First-principles data

r2SCAN+D3(BJ) gives rhombohedral ordered BaGa$_{0.5}$Al$_{0.5}$ (#160) a density of states within about 0.2 eV of the Fermi level of 0.466 states/eV per atom.
DFT (LDA) gives V2CuAl (P4/mmm) a volume of 12.5 Å³ per atom.
DFT (PBEsol) gives cubic SbRh$_3$ (#221) (+2.4% isotropic strain within the (001) plane) a density of states within about 0.2 eV of the Fermi level of 0.633 states/eV per atom, a mean Fermi velocity of 3.161 10⁵ m/s, an energy relative to the unstrained cell of 16.95 meV/atom and a mean in-plane stress, positive in tension of 7.463 GPa.
DFT (LDA) predicts that rhombohedral Cd$_5$SSe$_3$Te (#160) has a volume of 27.8 Å³ per atom.
DFT (r2SCAN) gives rhombohedral Co$_3$PdSi$_4$ (#146) a density of states within about 0.2 eV of the Fermi level of 0.419 states/eV per atom.
HSE03 gives monoclinic SnHfV$_2$S$_8$ (#10) a largest spin moment on one atom of 1.240 μB.
HSE12s predicts that monoclinic Ca$_2$ZrSnN$_4$ (#10) (under 4 GPa pressure) has a volume of 12.7 Å³ per atom.
DFT (PBEsol) gives Ti2MoPd (Fm-3m) a calculated band gap of 0.00 eV.
r2SCAN+D3(BJ)-ATM gives orthorhombic Sb$_2$OSe$_2$ (#36) (remark: doubtful) a mean electronic relative permittivity of 15.10 and a long-wavelength refractive index (mean over directions) of 3.886.
PBEsol on HSE06 bands + SOC predicts that GaBP2 (P-4m2) (+1.6% uniaxial strain along [100]) (remark: doubtful) has an electron mobility at 300 K (along the stress) of 820.9 cm²/(V s), a hole mobility at 300 K (mean over directions) of 776.0 cm²/(V s), a hole mobility at 300 K (along the stress) of 133.2 cm²/(V s) and a hole mobility at 300 K (across the stress, on average) of 1097 cm²/(V s).
DFT (r2SCAN) predicts that Cu5SnSi (P4/mmm) has a volume of 13.9 Å³ per atom.
DFT (r2SCAN) gives trigonal HfZr$_2$S$_5$Se (#156) a calculated smallest direct gap of 1.347 eV.
hybrid DFT (HSE06) gives monoclinic ZnSbO$_2$I (#11) (remark: doubtful: it relaxed to a cell whose proportions differ from the given one's by over 8%) a calculated smallest direct gap of 2.901 eV, a hole mass (harmonic mean over directions) of 0.878 m_e, a shear modulus (Hill average) of 11.55 GPa, a Young's modulus (Hill average) of 28.33 GPa, a Poisson's ratio (Hill average) of 0.226 and a longitudinal speed of sound in a polycrystal of 2.532 km/s.
r2SCAN+SOC predicts that LaW2Ge2C (P4/mmm) has a calculated band gap of 0.00 eV.
DFT (r2SCAN) gives triclinic Sc$_4$La$_3$BiO$_{12}$ (#1) (-1% isotropic strain within the (001) plane) a longest distance from O to its first shell of neighbours of 2.458 Å and a strain normal to the (001) plane of 0.698 %.
PET-MAD-S 1.6 (machine-learned potential) predicts that tetragonal Mg$_2$PtPd (#139) (remark: doubtful: it relaxed to a cell whose proportions differ from the given one's by over 8%; without LO-TO splitting) has a highest zone-center phonon of 298 cm⁻¹.
LAK predicts that trigonal InAl$_2$P$_2$Sb (#156) (remark: doubtful: it includes the strain energy of another functional's geometry) has a formation energy of -0.38 eV per atom.
optPBE-vdW predicts that monoclinic MgV$_2$Cl$_6$ (#12) (remark: not the ground state) has a magnetic moment of 0.67 μB per atom.
PBEsol+D3 predicts that tetragonal CaCdSi$_2$N$_4$ (#82) has a calculated smallest direct gap of 2.684 eV.
PBEsol+SOC predicts that trigonal LaMn$_2$O$_6$ (#162) has a density of states within about 0.2 eV of the Fermi level of 0.453 states/eV per atom, a largest spin moment on one atom of 2.343 μB and a largest orbital moment on one atom, in size of 0.024 μB.
AM05 predicts that tetragonal Ta$_3$CuZn$_2$ (#123) has a volume of 15.1 Å³ per atom.
optPBE-vdW gives A15 Nb$_3$Au a formation energy of -0.10 eV per atom.
AM05 predicts that rhombohedral Na$_2$PbSnCl$_6$ (#146) (-1% strain applied along the [0001] axis) has a calculated smallest direct gap of 3.094 eV.
SevenNet-0 (machine-learned potential) gives trigonal Zr$_4$TiVN$_6$ (#156) a formation energy of -1.53 eV per atom.
DFT (r2SCAN) gives Al2PAs (P3m1) (-2.4% biaxial strain in the (0001) plane) a calculated smallest direct gap of 2.841 eV.
DFT (r2SCAN) gives tetragonal MgZr$_3$ (#139) (under biaxial strain of +1.5% in the (001) plane, other dimensions fixed) an energy relative to the unstrained cell of 5.846 meV/atom and a mean in-plane stress, positive in tension of 2.678 GPa.
PET-OMat-S (machine-learned potential) gives CdZn3S2Te2 (R3m) a volume of 26.2 Å³ per atom.
DFT (r2SCAN) predicts that trigonal TiV$_3$C$_2$ (#156) (using the TiTa$_3$C$_2$ cell parameters) has a density of states within about 0.2 eV of the Fermi level of 0.659 states/eV per atom, a spin polarisation near the Fermi level of -22.92 %, a largest spin moment on one atom of 0.748 μB, a Drude plasma energy (mean over directions) of 2.128 eV, a Drude plasma energy (in the basal plane) of 2.295 eV and a Drude plasma energy (along c) of 1.748 eV.
DFT (LDA) gives KAgZn3S2O2 (Cm) (remark: doubtful) a hole mass (harmonic mean over directions) of 1.702 m_e.
hybrid DFT (HSE06) gives Ruddlesden-Popper Ba$_2$SnO$_4$ (#139) (+0.5% strain applied along the [001] axis) a volume of 16.4 Å³ per atom. As measured, unstrained Ba2SnO4 (I4/mmm) has a volume of 16.17 Å³/atom (diffraction).
DFT (r2SCAN) predicts that monoclinic Sc$_5$Nb$_2$O$_{12}$ (#12) (-1.5% isotropic strain within the (100) plane) has a density of states within about 0.4 eV of the Fermi level of 0.057 states/eV per atom, an energy relative to the unstrained cell of 4.582 meV/atom and a mean in-plane stress, positive in tension of -4.423 GPa.
WC predicts that cubic MnIrPtAl (#216) has a volume of 14.0 Å³ per atom.